Computed values

[PET-OMat-S (machine-learned potential)] Al2B3As3Sb2 (space group Imm2) (remark: without LO-TO splitting): top zone-centre optical mode = 588 cm^-1
[PBEsol] SnZn3 (space group Pm-3m) (remark: without LO-TO splitting): top zone-centre optical mode = 155 cm^-1
[PET-OMat-S (machine-learned potential)] Co2Pd2Ni (space group I4mm) (remark: without LO-TO splitting): top zone-centre optical mode = 245 cm^-1
[PET-MAD-S 1.6+D3(BJ) (machine-learned potential)] β-InSe (space group P63/mmc) (remark: without LO-TO splitting): top zone-centre optical mode = 233 cm^-1 [experimental value: highest zone-centre phonon = 227 cm⁻¹ (micro-Raman at room temperature)]
[PBEsol] Ba4Sn (space group I4/m) (remark: without LO-TO splitting): top zone-centre optical mode = 108 cm^-1
[MACE-MPA-0 (machine-learned potential)] CuAgBi2O4 (space group P1) (remark: without LO-TO splitting): top zone-centre optical mode = 505 cm^-1
[PBEsol] YCoAlGa (space group Cmc21) (remark: without LO-TO splitting): top zone-centre optical mode = 321 cm^-1
[PET-OMat-S (machine-learned potential)] Mo4Al (space group I4/m) (remark: without LO-TO splitting): top zone-centre optical mode = 313 cm^-1
[PBEsol] Zr8FeCoZn2 (space group I4/mmm) (remark: without LO-TO splitting): top zone-centre optical mode = 234 cm^-1
[r2SCAN] AuAg2Bi4 (space group C2/m) (remark: without LO-TO splitting): top zone-centre optical mode = 117 cm^-1
[SevenNet-l3i5 (machine-learned potential)] yttrium orthoborate (space group R-3c) (remark: without LO-TO splitting): top zone-centre optical mode = 1191 cm^-1
[PET-MAD-S 1.6 (machine-learned potential)] AlB2N2P (space group P3m1) (remark: without LO-TO splitting): top zone-centre optical mode = 996 cm^-1
[HSE06] ZrNiPdSi2 (space group I-4m2) (remark: without LO-TO splitting): top zone-centre optical mode = 514 cm^-1
[EAM (force field)] Zr2FeNi9 (space group P4/mmm) (remark: without LO-TO splitting): top zone-centre optical mode = 317 cm^-1
[PBEsol] 4H-zinc monosulfide, +2% uniaxial strain along [0001] (remark: without LO-TO splitting): top zone-centre optical mode = 331 cm^-1 [experimental value: unstrained ZnS (F-43m): highest zone-centre phonon = 276.9 cm⁻¹ (inelastic neutron scattering at room temperature)]
[r²SCAN+D3(BJ)] C16H22O8 (space group P-1) (remark: without LO-TO splitting): top zone-centre optical mode = 3165 cm^-1
[PET-MAD-S 1.6 (machine-learned potential)] Ir4Zn3In3 (space group P2/m) (remark: without LO-TO splitting): top zone-centre optical mode = 239 cm^-1
[PBEsol] LaHg2Tl (space group Fm-3m) (remark: without LO-TO splitting): top zone-centre optical mode = 108 cm^-1
[PET-OMat-S+D3(BJ) (machine-learned potential)] ScGa6As7 (space group R3m) (remark: without LO-TO splitting): top zone-centre optical mode = 300 cm^-1
[LDA] Ba2Zr2S5 (space group P4/mmm) (remark: without LO-TO splitting): top zone-centre optical mode = 457 cm^-1
[rVV10] C6H4Br2O2S (space group Pc) (remark: without LO-TO splitting): top zone-centre optical mode = 3061 cm^-1
[PET-OMat-S (machine-learned potential)] Y3MnFeSb3O14 (space group R-3m) (remark: without LO-TO splitting): top zone-centre optical mode = 760 cm^-1
[r²SCAN+D3(BJ)] carbon bisulfide (space group Pnma), at 1.5 GPa (remark: without LO-TO splitting): top zone-centre optical mode = 1571 cm^-1 [experimental value: CS2 (Cmce) at ambient pressure: highest zone-centre phonon = 1530 cm⁻¹ (ATR infrared)]
[SevenNet-0 (machine-learned potential)] CdSr2MnO5 (space group Immm) (remark: not the ground state; without LO-TO splitting): top zone-centre optical mode = 599 cm^-1